PBEsol+DMFT at 600 K with a fixed double counting, paramagnetic gives beta-RuP4 [P-1] (on the r2SCAN structure) a computed band gap of 1.3 eV. Experimentally, RuP4 (P-1) has a band gap of 0.64 eV (h, triclinic, powder, 400 to 550 K, thermal gap, twice the resistivity activation energy, resistivity vs temperature).

AM05 gives spinel Er2CdS4 (remark: 4f levels left out) a computed band gap of 1.0 eV. Measurements on it find an optical gap of 1.8 eV (spinel, approximate, optical absorption).

PBE0 predicts that chalcopyrite cadmium silicon diarsenide has a computed band gap of 2.0 eV. Experiment gives it a band gap of 1.55 eV (chalcopyrite, at Γ).

DFT-HSE06 predicts that infinite-layer LaNiO2 has a computed band gap of 0.0 eV.

AM05 gives gadolinium scandium oxide [Pnma] a computed band gap of 3.3 eV.

DFT-HSE06 predicts that paratellurite (tellurium(IV) oxide) has a computed band gap of 4.1 eV. When it is measured, the band gap is 3.58 eV (powder, 295 K, diffuse reflectance).

vdW-DF3-opt2 predicts that tetragonal silver indium disulfide has a computed band gap of 0.2 eV. As measured, it has a band gap of 1.87 eV (tetragonal chalcopyrite).

B3LYP gives holmium manganite [P6_3cm] (remark: 4f levels left out) a computed band gap of 2.9 eV. When HoMnO3 (P63cm) is measured, the optical gap is 1.35 eV (powder, absorption edge).

PBE0 gives cadmium telluromolybdate [P-42_1m] a computed band gap of 5.3 eV. Experimentally, it has a band gap of 3.59 eV (tetragonal).

r2SCAN0 gives Tl2TeBr6 [P4/mnc] (on the r2SCAN+rVV10 structure) a computed band gap of 3.4 eV. As measured, Tl2TeBr6 (P4/mnc) has an optical gap of 2.06 eV (optical).

r2SCAN+D3 gives tetragonal barium metatitanate a computed band gap of 2.2 eV. Experiment gives it a band gap of 3.3 eV (n-type).

SCAN gives orthorhombic barium diiodide a computed band gap of 3.8 eV.

HSE06 with spin-orbit coupling gives layered caesium antimony iodide (on the r2SCAN+rVV10 structure) a computed band gap of 1.7 eV. In the lab, it shows a band gap of 2.05 eV (layered perovskite).

DFT-PBEsol predicts that Bi2Hg3S2Cl8 [C2/m] has a computed band gap of 2.9 eV. Experimentally, it has a band gap of 3.26 eV (optical measurement).

HSE06, changed by as much as spin-orbit coupling changes the semilocal one gives zinc-blende indium monophosphide (on the r2SCAN+rVV10 structure) a computed band gap of 1.4 eV. In experiments on it, the band gap is 1.35 eV (sphalerite, at Γ).

G0W0 from r2SCAN+U with spin-orbit coupling predicts that CuMnO2 [C2/m] (on the r2SCAN+U structure) has a computed band gap of 1.4 eV.

evGW0 predicts that tin hexathiohypodiphosphate [Pc] (on the r2SCAN structure) has a computed band gap of 3.4 eV.

B3LYP predicts that cubic Y2O3 [Ia-3] has a computed band gap of 6.0 eV. Experiment gives it a band gap of 5.5 eV (bixbyite).

r2SCAN0 gives BaSnS2 [P21/c] (on the r2SCAN+rVV10 structure) a computed band gap of 3.2 eV. Experiment gives BaSnS2 (P21/c) a band gap of 2.4 eV (monoclinic).

vdW-DF3-opt2 gives rhombohedral B4C [R-3m] a computed band gap of 1.5 eV. In the lab, it shows a band gap of 2.0 eV (icosahedral).

PBE0 gives strontium yttrium tantalate [P2_1/c] a computed band gap of 6.3 eV. In the lab, it shows an optical gap of 4.7 eV (at room temperature, from the onset of optical absorption).

B3LYP predicts that Na3As-type trisodium antimonide (on the r2SCAN+rVV10 structure) has a computed band gap of 1.5 eV. Measurements on it find a band gap of 1.1 eV (α).

r2SCANh gives pyrite-type OsS2 [Pa-3] a computed band gap of 0.9 eV. In experiments on it, the optical gap is 2.0 eV (pyrite, polycrystal).

revPBE predicts that Pb2MnO4 [P-42_1c] has a computed band gap of 1.4 eV.